Calculated properties

With r²SCAN, we obtain for BaAu<sub>3</sub>GaS<sub>4</sub> [P2<sub>1</sub>/c, no. 14] a formation energy from the elements of -0.87 eV atom⁻¹.
Calculations on Cu<sub>2</sub>Se<sub>3</sub> [Pnnm, no. 58] with r²SCAN+rVV10 yield a formation energy from the elements of -0.12 eV atom⁻¹.
With r²SCAN+rVV10, we obtain for Mn<sub>2</sub>Re<sub>4</sub>O<sub>16</sub>(O<sub>2</sub>)·12H<sub>2</sub>O [P-1, no. 2] a formation energy from the elements of -1.31 eV atom⁻¹.
Calculations on FeCr<sub>2</sub>O<sub>6</sub> [P4<sub>2</sub>/mnm, no. 136] with r²SCAN+U yield a formation energy from the elements of -1.77 eV atom⁻¹.
Calculations on ZrV<sub>2</sub>O<sub>6</sub> [P2<sub>1</sub>/c, no. 14] with r²SCAN+U yield a formation energy from the elements of -2.92 eV atom⁻¹.
With PBEsol, we obtain for ZrFeBi [F-43m, no. 216] a formation energy from the elements of -0.18 eV atom⁻¹.
With r²SCAN, we obtain for MgCdZnO3 [P3m1] a formation energy from the elements of -1.88 eV atom⁻¹.
With r²SCAN, we obtain for chalcopyrite ZnGeSb<sub>2</sub> a formation energy from the elements of -0.06 eV atom⁻¹.
With r²SCAN, we obtain for cotunnite HfO2 [Pnma] a formation energy from the elements of -3.69 eV atom⁻¹. As measured, HfO2 (P21/c) has a formation enthalpy of -1145 kJ/mol (298 K, Barin thermochemical tables).
With r²SCAN+rVV10, we obtain for Zn<sub>3</sub>HfS<sub>5</sub> [Pnma, no. 62] a formation energy from the elements of -1.23 eV atom⁻¹.
With r²SCAN, we obtain for Ca<sub>2</sub>ZrO<sub>3</sub> [P6<sub>3</sub>/mmc, no. 194] a formation energy from the elements of -3.04 eV atom⁻¹.
With r²SCAN, we obtain for Zn3Ge3N4 [P2] a formation energy from the elements of -0.20 eV atom⁻¹.
With r²SCAN, we obtain for Nb<sub>5</sub>N<sub>4</sub> [P31m, no. 157] a formation energy from the elements of -1.20 eV atom⁻¹.
With r²SCAN+U, we obtain for Zn3FeO4 [Pmc21] a formation energy from the elements of -1.62 eV atom⁻¹.
Calculations on YCuTeS [P3m1, no. 156] with r²SCAN+rVV10 yield a formation energy from the elements of -1.33 eV atom⁻¹.
Calculations on Ba2GeO3 [P21/m] with r²SCAN yield a formation energy from the elements of -2.37 eV atom⁻¹.